First-principles data

| Formula | Symmetry | System | Theory | Remark | Volume per atom [A^3/atom] | experiment |
|---|---|---|---|---|---|---|
| NbGe₂O₆ | #162 | - | r2SCAN meta-GGA | - | 10.2 | - |
| BaPdP (barium palladium phosphide) | #194 | - | AM05 | - | 23.6 | - |
| RbBiSTe | #160 | - | r2SCAN meta-GGA | - | 33.8 | - |
| AuPb intermetallic | #11 | - | r2SCAN meta-GGA | - | 24.3 | - |
| Sr₂NdRuO₆ (strontium neodymium ruthenium oxide) | #225 | - | r2SCAN meta-GGA | doubtful | 14.5 | - |
| Ag₃CuBr₈ (silver copper bromide) | #166 | at 1 GPa | DFT (PBEsol) | - | 23.8 | - |
| KIBr₂ | #194 | - | PET-MAD-S 1.6+D3(BJ) (machine-learned potential) | doubtful: it relaxed to a cell whose proportions differ from the given one's by over 8% | 46.0 | - |
| Tl₂MnAlF₇ (thallium manganese aluminum fluoride) | #74 | - | PBE+U | - | 15.9 | - |
| N | P-1 | +1.5% uniaxial strain along [010] | MACE-MPA-0+D3(BJ) (machine-learned potential) | - | 24.3 | - |
| Nb₃GeO₆ | #182 | - | SevenNet-l3i5 (machine-learned potential) | - | 13.9 | - |
| NbAl₈ intermetallic | #139 | - | HSE06 hybrid DFT | - | 16.3 | - |
| SrTi₃O₇ (strontium titanium oxide) | #11 | under uniaxial strain of +2% in the [100] direction | rigid-ion Morse (force field) | - | 12.8 | - |
| AlAsSiS | #156 | (0001) biaxial strain, ε = -0.5% | HSE06+D3 | - | 22.7 | - |
| TlAlPAs | Cm | - | r2SCAN meta-GGA | - | 24.9 | - |
| wurtzite-kesterite Ag₂ZnSiS₄ | - | - | DFT (PBEsol) | - | 20.2 | - |
| Cd4SnSe2Te3 | Imm2 | - | PET-OMAD-S (machine-learned potential) | - | 25.8 | - |
| Ni₂Cu₂Al₃ intermetallic | #107 | (001) biaxial strain, ε = -1.2% | PET-MAD-S 1.6 (machine-learned potential) | - | 11.9 | - |
| ordered Hf₀.₂Zr₀.₈Zn | #123 | under uniaxial strain of +0.8% in the [100] direction | DFT (PBEsol) | - | 17.8 | - |
| Al₄W₅ intermetallic | #139 | - | r2SCAN meta-GGA | - | 15.5 | - |
| ilmenite nickel(II) titanate | - | 25% unlike-species pairs, R3̄ ordering | DFT (PBEsol) | - | 9.8 | NiTiO3 (R-3): volume 10.08 Å³/atom (diffraction) |
| Ca₃GeO | #74 | under uniaxial strain of +0.75% in the [010] direction | MACE-MPA-0 (machine-learned potential) | - | 21.8 | unstrained Ca3GeO (Pm-3m): volume 21.14 Å³/atom (diffraction) |
| As₂SSe₂ | #12 | at 0.5 GPa | r²SCAN+rVV10 | - | 23.1 | - |
| Rb₂UBr₆ (rubidium uranium bromide) | #225 | (001) biaxial strain, ε = +4.5% | PET-OMat-S (machine-learned potential) | - | 41.0 | - |
| Mn4Pd8MgGaBi2 | C2/m | - | HSE06 hybrid DFT | - | 16.7 | - |